Calculated properties

| formula | space group | system | experiment | functional | remark | result |
|---|---|---|---|---|---|---|
| BSi2P | I-42d | Ga substituting for B, 1 in 10 | - | HSEsol | - | calculated maximum gap around the Fermi energy 0.857 eV; calculated gap between the highest occupied and lowest unoccupied levels 0.857 eV |
| K2Li2ThS4 | C2/m | - | - | DD-r2SCANH | - | calculated maximum gap around the Fermi energy 4.509 eV; calculated gap between the highest occupied and lowest unoccupied levels 4.509 eV |
| MgZrNb2O8 | C2 | neutral antisite Mg on the Nb sublattice (Mg_Nb) (site 1 of 2), simulation box of 24 atoms | - | PBEsol+SOC | - | calculated maximum gap around the Fermi energy 2.632 eV; calculated gap between the highest occupied and lowest unoccupied levels 0.000 eV |
| LaY3O6 | R3 | neutral vacancy on the Y sublattice (V_Y) (site 1 of 3), simulation box of 30 atoms | - | DFT-HSE06 | - | calculated maximum gap around the Fermi energy 3.871 eV; calculated gap between the highest occupied and lowest unoccupied levels 0.275 eV; total magnetic moment per cell 3 Bohr magnetons; largest single-site spin moment (m_max) 0.683 Bohr magnetons |
| Zn3Mo2O9 | P21/m | Hf substitutional on Mo (Hf_Mo) (site 2 of 2), 1 out of 4 | - | r2SCAN+rVV10 | - | calculated maximum gap around the Fermi energy 2.853 eV; calculated gap between the highest occupied and lowest unoccupied levels 0.000 eV |
| MgZn5SeTe5 | P1 | - | - | DFT (LDA) | - | calculated maximum gap around the Fermi energy 1.184 eV; calculated gap between the highest occupied and lowest unoccupied levels 1.184 eV |
| Mg2Cd4Se5Te | P3m1 | Zn substitutional on Mg (Zn_Mg) (next to 3 Se and 1 Te), 1 out of 8 | - | DFT-HSE06 | - | calculated maximum gap around the Fermi energy 1.123 eV; calculated gap between the highest occupied and lowest unoccupied levels 1.123 eV |
| In5Ga2AsSb6 | Cm | - | - | DFT-HSE06 | - | calculated maximum gap around the Fermi energy 0.245 eV; calculated gap between the highest occupied and lowest unoccupied levels 0.245 eV |
| Y6ScAlN8 | P2/m | neutral vacancy on the Y sublattice (V_Y) (site 1 of 4), simulation box of 32 atoms | - | TM | doubtful: the moment doesn't fit the electron count, so bands are partly filled on this k-mesh | calculated maximum gap around the Fermi energy 0.659 eV; calculated gap between the highest occupied and lowest unoccupied levels 0.000 eV |
| orthorhombic AgCNS | - | Pb substitutional on Ag (Pb_Ag), 1 out of 8 | AgCNS (C2/c): band gap 3.4 eV (powder, nanostructure, diffuse reflectance) | DFT-HSE06 | - | calculated maximum gap around the Fermi energy 2.258 eV; calculated gap between the highest occupied and lowest unoccupied levels 1.147 eV; total magnetic moment per cell 1 Bohr magnetons; largest single-site spin moment (m_max) 0.163 Bohr magnetons |
| CoN2O2I | Pnma | C substituting for N (site 1 of 2), 1 in 16 | - | DD-RSH-CAM | doubtful: the cells may be in different spin or electronic states, so their differences needn't come from the stated change | calculated maximum gap around the Fermi energy 4.671 eV; calculated gap between the highest occupied and lowest unoccupied levels 4.671 eV; largest single-site spin moment (m_max) 2.610 Bohr magnetons |
| In2Al2AsSb3 | P1 | neutral Al vacancy (next to 2 As and 2 Sb), 32-atom cell | - | rev-vdW-DF2 | - | calculated maximum gap around the Fermi energy 0.433 eV; calculated gap between the highest occupied and lowest unoccupied levels 0.000 eV |
| GeSi4C5 | C2 | Al substitutional on Ge (Al_Ge), 1 out of 4 | - | DFT-HSE06 | - | calculated maximum gap around the Fermi energy 1.267 eV; calculated gap between the highest occupied and lowest unoccupied levels 0.000 eV |
| PtI3 | C2/c | - | - | DFT-HSE06 | - | calculated maximum gap around the Fermi energy 1.041 eV; calculated gap between the highest occupied and lowest unoccupied levels 1.041 eV |
| GaAl5PAs5 | Pmm2 | Si substitutional on P (Si_P), 1 out of 4 | - | DFT-r2SCAN | - | calculated maximum gap around the Fermi energy 1.466 eV; calculated gap between the highest occupied and lowest unoccupied levels 0.000 eV |
| WAlO4 | C2/m | Zn substituting for Al, 25% Zn | - | OFR2 | - | calculated maximum gap around the Fermi energy 0.480 eV; calculated gap between the highest occupied and lowest unoccupied levels 0.000 eV |
| rhombohedral BFO | R3c | - | - | DFT (LDA) | - | calculated maximum gap around the Fermi energy 0.621 eV; calculated gap between the highest occupied and lowest unoccupied levels 0.621 eV |
| Al4N3P | Pm | - | - | DFT-r2SCAN | - | calculated maximum gap around the Fermi energy 1.052 eV; calculated gap between the highest occupied and lowest unoccupied levels 1.052 eV |
| SnHfSi2O7 | C2 | Ge substitutional on Si (Ge_Si), x_Ge = 25% | - | PBE0 | doubtful: the cells may differ in a second way, such as a distortion that only some of them made, so their differences needn't come from the stated change | calculated maximum gap around the Fermi energy 4.877 eV; calculated gap between the highest occupied and lowest unoccupied levels 4.877 eV |
| Ga4TeSe3 | Pmn21 | - | - | DD-r2SCANH | - | calculated maximum gap around the Fermi energy 1.857 eV; calculated gap between the highest occupied and lowest unoccupied levels 1.857 eV |
| Ag3Hg2In3Te8 | P-4 | Cd substitutional on Hg (Cd_Hg) (site 1 of 2), 1 out of 4 | - | DFT-HSE06 | - | calculated maximum gap around the Fermi energy 0.718 eV; calculated gap between the highest occupied and lowest unoccupied levels 0.718 eV |
| lead tetraborate | Pmn21 | In substitutional on Pb (In_Pb), 1 out of 4 | - | r2SCAN50 | doubtful | calculated maximum gap around the Fermi energy 4.561 eV |
| ZnBr2 | - | sheet | - | DFT (LDA) | - | calculated maximum gap around the Fermi energy 3.379 eV; calculated gap between the highest occupied and lowest unoccupied levels 3.379 eV |
| NH4At | P-43m | P substituting for N, 1 in 8 | - | DFT-r2SCAN | - | calculated maximum gap around the Fermi energy 3.038 eV; calculated gap between the highest occupied and lowest unoccupied levels 3.038 eV |